Calculated properties

PET-MAD-S 1.6 (machine-learned potential) run on cubic Pd3Cd (Pm-3m, no. 221), with the lattice vectors of Pd3In finished: longitudinal speed of sound in a polycrystal = 3.994 km/s, transverse speed of sound in a polycrystal = 1.722 km/s, elastic Debye temperature = 230.0 K
vdW-DF-cx run on tetragonal IrWO4 (I41md, no. 109) finished: density of states within about 0.4 eV of the Fermi level = 0.471 states/eV per atom
MACE-MPA-0 (machine-learned potential) run on Sn3Ge3Se5Te (P3m1) (remark: without LO-TO splitting) finished: highest zone-center phonon = 184 cm⁻¹
HSEsol run on ZnSnO3 (R32) finished: calculated band gap = 3.17 eV; vs expt.: ZnSnO3 (R-3): band gap 3.7 eV (powder, optical absorption)